Simulation summary

Task: estimate the PET-MAD-S 1.6 (machine-learned potential) result for NbAl<sub>5</sub> (P6<sub>3</sub>22) (-1.6% uniaxial strain along [0001]).
Answer: volume 15.9 Å³ per atom

Task: estimate the PBE+D3(BJ) result for HfPtSe4 (P2/m) (at 6 GPa).
Answer: volume 20.0 Å³ per atom

Q: What does PET-OMat-S (machine-learned potential) give for ordered Cd<sub>0.625</sub>Zn<sub>0.375</sub>S<sub>0.125</sub>Se<sub>0.875</sub> (R3m) (-1.2% biaxial strain in the (0001) plane)?
A: The volume is 26.6 Å³ per atom.

Task: estimate the PBE result for HfN (P63/mmc) (-3% biaxial strain in the (0001) plane).
Answer: volume 11.2 Å³ per atom
Measurements on unstrained HfN (Fm-3m) find a volume of 11.53 Å³/atom (diffraction).

Task: estimate the PBE result for ordered CoGe<sub>0.25</sub>Si<sub>0.75</sub> (P2<sub>1</sub>) (at 5 GPa).
Answer: volume 11.0 Å³ per atom

Q: What does LDA give for 1T-VTe<sub>2</sub>?
A: The volume is 22.8 Å³ per atom.
Experimentally, VTe2 (C2/m) has a volume of 24.47 Å³/atom (diffraction).

Q: What does PBE+D3(BJ) give for ZrSeTe (P-6m2)?
A: The volume is 26.7 Å³ per atom.

Task: estimate the r2SCAN result for Ba2PbSnO6 (P4/mmm).
Answer: volume 15.0 Å³ per atom

Q: What does PET-OMAD-S (machine-learned potential) give for RuCu<sub>3</sub> (P4/mmm)?
A: The volume is 12.0 Å³ per atom.

Q: What does PET-OMat-S (machine-learned potential) give for Sc<sub>2</sub>AlAs<sub>3</sub> (Immm)?
A: The volume is 20.2 Å³ per atom.

Task: estimate the r2SCAN result for ordered Si<sub>0.5</sub>Ge<sub>0.5</sub> (I-4m2).
Answer: volume 16.9 Å³ per atom

Q: What does SevenNet-0 (machine-learned potential) give for wurtzite CdSe?
A: The volume is 30.0 Å³ per atom.
Experimentally, it has a volume of 28.05 Å³/atom (diffraction).